Q: What does DFT-LDA give for UN (Fm-3m)?
A: The V/N is 14 Å³ per atom.
In experiments on UN (Fm-3m), the volume is 14.62 Å³/atom (diffraction).

Task: estimate the RPBE result for antimony pentoxide (C2/c, no. 15).
Answer: V/N 12 Å³ per atom
When Sb2O5 (C2/c) is measured, the volume is 11.37 Å³/atom (diffraction).

Task: estimate the MS2 result for vanadium aluminum carbide MAX phase.
Answer: V/N 12 Å³ per atom

Task: estimate the BEEF-vdW result for sodium zinc tin sulfide (Na2ZnSn2S6) (Fdd2, no. 43).
Answer: V/N 27 Å³ per atom
Experiment gives it a volume of 25.28 Å³/atom (293 K, diffraction).